HfTiN2 [P4/mmm], +0.5% biaxial strain in the (100) plane
functional: DFT (PBEsol)
lattice constant c: 4.389 Å
density: 10.03 g/cm³
mean distance to the nearest neighbour: 2.191 Å
shortest distance from Ti to its first shell of neighbours: 2.191 Å
longest distance from Ti to its first shell of neighbours: 2.195 Å
strain normal to the (100) plane: -0.302 %

Ca3AsPO8 [#160], +3% [11-20] uniaxial strain
functional: DFT (PBEsol)
lattice constant c: 18.59 Å
density: 3.722 g/cm³
mean distance to the nearest neighbour: 1.774 Å
shortest distance from O to its first shell of neighbours: 1.540 Å
longest distance from O to its first shell of neighbours: 1.710 Å
mean transverse strain: -0.725 %

thorium germanate (ThGeO4) [#141], -1% [100] uniaxial strain
functional: DFT (r2SCAN)
lattice constant c: 6.577 Å
density: 7.132 g/cm³
mean distance to the nearest neighbour: 1.852 Å
shortest distance from O to its first shell of neighbours: 1.755 Å
longest distance from O to its first shell of neighbours: 1.755 Å
mean transverse strain: 0.206 %
lab value: unstrained ThGeO4 (zircon (β), I41/amd): a = 7.238, c = 6.53 Å (hydrothermally prepared), density = 7.16 g/cm³ (X-ray density)

3R-MoSSe [R3m], -1% uniaxial strain along [11-20]
functional: PBE+D3(BJ)
lattice constant c: 18.43 Å
density: 6.294 g/cm³
mean distance to the nearest neighbour: 2.439 Å
shortest distance from S to its first shell of neighbours: 2.398 Å
longest distance from S to its first shell of neighbours: 2.405 Å
mean transverse strain: 0.222 %

Sb2OSe2 [#129], -3% [100] uniaxial strain
functional: PBE+D3(BJ)
lattice constant c: 14.12 Å
density: 6.367 g/cm³
mean distance to the nearest neighbour: 2.499 Å
shortest distance from O to its first shell of neighbours: 2.281 Å
longest distance from O to its first shell of neighbours: 2.345 Å
mean transverse strain: 1.339 %

ordered CdSe0.5Te0.5 [#166]
functional: DFT (PBE)
remark: doubtful
lattice constant c: 20.77 Å

ordered Zr0.75Ti0.25O2 [#121]
functional: DFT (PBEsol)
remark: doubtful
lattice constant c: 10.38 Å

2H-SiC [P63mc], -0.8% biaxial strain in the (10-10) plane
functional: DFT (PBEsol)
lattice constant c: 5.017 Å
density: 3.245 g/cm³
mean distance to the nearest neighbour: 1.878 Å
shortest distance from Si to its first shell of neighbours: 1.878 Å
longest distance from Si to its first shell of neighbours: 1.888 Å
strain normal to the (10-10) plane: 0.282 %
lab value: unstrained SiC (2H, P63mc): a = 3.076, c = 5.058 Å; unstrained SiC (α (2H), P63mc): density = 3.18 g/cm³ (single crystal, whiskers)

cobalt aluminide (CoAl) [#166], -1.5% [11-20] uniaxial strain
functional: DFT (PBEsol)
lattice constant c: 11.54 Å
density: 6.006 g/cm³
mean distance to the nearest neighbour: 2.458 Å
shortest distance from Al to its first shell of neighbours: 2.458 Å
longest distance from Al to its first shell of neighbours: 2.686 Å
mean transverse strain: 0.459 %
lab value: unstrained Co0.4989Al0.4989 (alloy, B2, Pm-3m): density = 6000 kg/m³ (polycrystal)

Pb2GaSbO6 [#123], (100)-plane biaxial strain: +1%
functional: DFT (PBE)
lattice constant c: 8.218 Å
density: 8.826 g/cm³
mean distance to the nearest neighbour: 2.136 Å
shortest distance from Ga to its first shell of neighbours: 1.988 Å
longest distance from Ga to its first shell of neighbours: 2.114 Å
strain normal to the (100) plane: -0.659 %

Cu6InAuS4 [#148]
functional: DFT (PBEsol)
remark: doubtful
lattice constant c: 20.48 Å

MgPb3O4 [#107], (001)-plane biaxial strain: +2.25%
functional: rev-vdW-DF2
remark: doubtful
lattice constant c: 9.206 Å

Ba2HfS4 [#139], (100)-plane biaxial strain: +0.75%
functional: DFT (PBE)
lattice constant c: 15.90 Å
density: 4.907 g/cm³
mean distance to the nearest neighbour: 2.690 Å
longest distance from Ba to its first shell of neighbours: 3.532 Å
strain normal to the (100) plane: -0.327 %
lab value: unstrained Ba2HfS4 (I4/mmm): a = 4.834, c = 15.842 Å (powder X-ray diffraction)

SnGe6SeTe6 [#8], +1.5% [100] uniaxial strain
functional: DFT (PBE)
remark: doubtful
lattice constant c: 24.45 Å

Mo2CoNi2 [I4mm]
functional: DFT (PBEsol)
remark: doubtful
lattice constant c: 18.39 Å

SnSi5C4Ge2 [P3m1], +1.5% biaxial strain in the (10-10) plane
functional: DFT (PBE)
lattice constant c: 17.62 Å
density: 4.182 g/cm³
mean distance to the nearest neighbour: 2.005 Å
shortest distance from Ge to its first shell of neighbours: 2.289 Å
longest distance from Ge to its first shell of neighbours: 2.436 Å
strain normal to the (10-10) plane: -0.795 %

ordered Si0.5Sn0.5 [#166], (11-20)-plane biaxial strain: +1%
functional: DFT (PBEsol)
lattice constant c: 20.91 Å
density: 4.471 g/cm³
mean distance to the nearest neighbour: 2.481 Å
shortest distance from Si to its first shell of neighbours: 2.357 Å
longest distance from Si to its first shell of neighbours: 2.615 Å
strain normal to the (11-20) plane: -0.526 %

Zn3PbSn2P6 [#115], (100)-plane biaxial strain: -3.6%
functional: DFT (PBE)
lattice constant c: 16.48 Å
density: 5.072 g/cm³
mean distance to the nearest neighbour: 2.399 Å
shortest distance from Pb to its first shell of neighbours: 2.579 Å
longest distance from Pb to its first shell of neighbours: 2.604 Å
strain normal to the (100) plane: 2.548 %

Sr2MnFeO6 [#123], (100)-plane biaxial strain: +0.8%
functional: DFT (PBEsol)
lattice constant c: 3.813 Å
density: 5.728 g/cm³
mean distance to the nearest neighbour: 2.059 Å
shortest distance from Mn to its first shell of neighbours: 1.907 Å
longest distance from Mn to its first shell of neighbours: 1.909 Å
strain normal to the (100) plane: -0.488 %

ScZnInO4 [#160], -2.4% [11-20] uniaxial strain
functional: DFT (PBEsol)
lattice constant c: 26.50 Å
density: 5.507 g/cm³
mean distance to the nearest neighbour: 2.019 Å
shortest distance from In to its first shell of neighbours: 2.188 Å
longest distance from In to its first shell of neighbours: 2.259 Å
mean transverse strain: 0.891 %

ordered Ge2.5Si0.5N4 [#166], (10-10)-plane biaxial strain: +1%
functional: DFT (PBEsol)
lattice constant c: 14.24 Å
density: 6.086 g/cm³
mean distance to the nearest neighbour: 1.917 Å
shortest distance from Ge to its first shell of neighbours: 1.889 Å
longest distance from Ge to its first shell of neighbours: 2.007 Å
strain normal to the (10-10) plane: -0.448 %

PtRu3 [#166], -3% [1-100] uniaxial strain
functional: DFT (PBEsol)
lattice constant c: 26.63 Å
density: 15.25 g/cm³
mean distance to the nearest neighbour: 2.627 Å
shortest distance from Pt to its first shell of neighbours: 2.631 Å
longest distance from Pt to its first shell of neighbours: 2.769 Å
mean transverse strain: 0.790 %

Al3B3N4P2 [P3m1]
functional: PBE+D3(BJ)
remark: doubtful: the cell may not be fully relaxed
lattice constant c: 25.73 Å
density: 1.996 g/cm³

gamma-InSe [R3m], -1% uniaxial strain along [11-20]
functional: PBE+D3(BJ)
lattice constant c: 24.98 Å
density: 5.513 g/cm³
mean distance to the nearest neighbour: 2.657 Å
shortest distance from In to its first shell of neighbours: 2.657 Å
longest distance from In to its first shell of neighbours: 2.793 Å
mean transverse strain: 0.269 %
lab value: unstrained InSe (rhombohedral, R3m): density = 5.53 g/cm³; unstrained InSe (γ-3R, R3m): a = 4, c = 24.946 Å (single crystal)

ordered Hf0.8Zr0.2N [#166], (010)-plane biaxial strain: +2%
functional: DFT (PBEsol)
lattice constant c: 39.80 Å
density: 12.40 g/cm³
mean distance to the nearest neighbour: 2.248 Å
shortest distance from Hf to its first shell of neighbours: 2.224 Å
longest distance from Hf to its first shell of neighbours: 2.299 Å
strain normal to the (010) plane: -1.342 %

rhombohedral rubidium germanium iodide, (10-10)-plane biaxial strain: -1.5%
functional: DFT (PBEsol)
lattice constant c: 9.943 Å
density: 4.638 g/cm³
strain normal to the (10-10) plane: 1.180 %

LiMg [#187], (10-10)-plane biaxial strain: -1.5%
functional: DFT (PBE)
lattice constant c: 4.990 Å
density: 1.244 g/cm³
mean distance to the nearest neighbour: 3.054 Å
shortest distance from Li to its first shell of neighbours: 3.054 Å
longest distance from Li to its first shell of neighbours: 3.126 Å
strain normal to the (10-10) plane: 1.016 %

HfMoN2 [#164], (10-10)-plane biaxial strain: +1.6%
functional: DFT (PBE)
lattice constant c: 5.900 Å
density: 11.14 g/cm³
mean distance to the nearest neighbour: 2.243 Å
shortest distance from Mo to its first shell of neighbours: 2.229 Å
longest distance from Mo to its first shell of neighbours: 2.235 Å
strain normal to the (10-10) plane: -1.047 %

ordered Mg0.5Cd0.5SnO3 [#146], (11-20)-plane biaxial strain: +1.5%
functional: DFT (PBE)
lattice constant c: 14.87 Å
density: 6.091 g/cm³
mean distance to the nearest neighbour: 2.098 Å
shortest distance from Mg to its first shell of neighbours: 2.098 Å
longest distance from Mg to its first shell of neighbours: 2.287 Å
strain normal to the (11-20) plane: -1.123 %

ordered Sn0.1Ge0.9 [#160], -2.4% [1-100] uniaxial strain
functional: DFT (PBEsol)
lattice constant c: 50.24 Å
density: 5.406 g/cm³
mean distance to the nearest neighbour: 2.466 Å
shortest distance from Ge to its first shell of neighbours: 2.445 Å
longest distance from Ge to its first shell of neighbours: 2.639 Å

hcp Cu [P63/mmc], +0.75% biaxial strain in the (10-10) plane
functional: DFT (PBEsol)
lattice constant c: 4.152 Å
density: 9.215 g/cm³
mean distance to the nearest neighbour: 2.514 Å
shortest distance from Cu to its first shell of neighbours: 2.514 Å
longest distance from Cu to its first shell of neighbours: 2.542 Å
strain normal to the (10-10) plane: -0.724 %
lab value: unstrained Cu (fcc, Fm-3m): density = 8.93 g/cm³

K3CrF7 [P4/mbm], +3% uniaxial strain along [100]
functional: DFT (PBE)
lattice constant c: 5.602 Å
density: 2.718 g/cm³
mean distance to the nearest neighbour: 2.163 Å
shortest distance from Cr to its first shell of neighbours: 1.828 Å
longest distance from Cr to its first shell of neighbours: 1.882 Å
mean transverse strain: -0.675 %